Hf3Zr3Pt4Ni2 (Pm, #6), 1 + 1 superlattice by r2SCAN-L → computed band gap 0.0 eV
HfMn2As2 (I4/mmm, #139) by OFR2 → computed band gap 0.0 eV
PbSe2 (Pnnm, #58) by QSGW → computed band gap 1.2 eV
Zr2CuAs2 (P63/mmc, #194) by HSE06 hybrid DFT → computed band gap 0.0 eV
CuIrAl4 (Pmmn, #59), 2 + 2 superlattice by r2SCAN meta-GGA → computed band gap 0.0 eV
Sc2Cu4Al3Ga3 (P6/mmm, #191), 1 + 1 superlattice by r2SCAN meta-GGA → computed band gap 0.0 eV
Ti3SnN (Cmcm, #63) by HSE06 hybrid DFT → computed band gap 0.0 eV
MgZnSbN3 (Cm), 1 + 1 superlattice by HSE06 hybrid DFT → computed band gap 2.1 eV
Ni2AgPb (I4/mmm, #139) by r2SCAN meta-GGA → computed band gap 0.0 eV
V3Mo3Sn2 (R-3, #148), 2 + 2 superlattice by HSEsol → computed band gap 0.0 eV
SnSb (Pmma, #51), 1 + 1 superlattice by r2SCAN meta-GGA → computed band gap 0.0 eV; vs measured: SnSb (alloy, R-3m): band gap = 0 eV (metallic, no gap)
CaCuSb (F-43m, #216) by DFT (PBEsol) → computed band gap 0.0 eV
Mg2Pd3Au3 (P21/m, #11), 2 + 2 superlattice by MGGAC → computed band gap 0.0 eV
W6SnPb (Pm-3), 1 + 1 superlattice by HSE06 hybrid DFT → computed band gap 0.0 eV
V10PtRh (Pmmm, #47), 1 + 1 superlattice by HSE06 hybrid DFT → computed band gap 0.0 eV
MgSiAsP (I212121, #24), 1 + 1 superlattice by DFT (PBEsol) → computed band gap 1.1 eV
Hf2IrPdSi2 (P21/c, #14), 2 + 2 superlattice by HISS → computed band gap 0.0 eV
YBiIn2O6 (P-3m1), 1 + 1 superlattice by HSE03 → computed band gap 2.1 eV
MnCo2Ge (Fm-3m, #225) by PBEsol+DMFT → computed band gap 0.0 eV; vs measured: band gap = 0 eV (L21 Heusler, metallic, no gap)
Mo2AsP (Pmm2, #25), 2 + 2 superlattice by PBEsol+DMFT → computed band gap 0.0 eV
KNaIn2As2 (P21/m, #11), 2 + 2 superlattice by PBE0 → computed band gap 1.6 eV
MnCdSe2 (P-3m1), 3 + 3 superlattice by DFT (PBEsol) (remark: not the ground state) → computed band gap 0.0 eV
Hf4AgHgN2 (P-3m1, #164), 2 + 2 superlattice by HSE12+SOC → computed band gap 0.0 eV
LaNi (P63/mmc, #194) by DFT (PBEsol) → computed band gap 0.0 eV; vs measured: LaNi (Cmcm): band gap = 0 eV (a metal, no gap)
UAuSn (P63/mmc, #194) by rVV10 → computed band gap 0.0 eV; vs measured: band gap = 0 eV (CaIn2 type, metallic, no gap)
B2AsP (P-4m2, #115), 3 + 3 superlattice by DD-PBE0 → computed band gap 1.4 eV
YbNiPtAs2 (Cmme), 1 + 1 superlattice by DFT-LDA (remark: 4f levels left out) → computed band gap 0.0 eV
SnHgSe2, two-dimensional (2D) nanosheet, two layers, parallel, Se over a hollow by EV93 (remark: doubtful: so small a gap may close between the k-points) → computed band gap 0.0 eV
MnP-type PdGe (Pnma) by HISS → computed band gap 0.0 eV
RbHTe (P21/m, #11) by r2SCAN meta-GGA → computed band gap 3.0 eV
IrIn2Sn2 (Aea2, #41), 1 + 1 superlattice by DFT-LDA → computed band gap 0.0 eV
α-SnS by revM06 → computed band gap 2.5 eV; vs measured: band gap = 1.08 eV (300 K, optical absorption)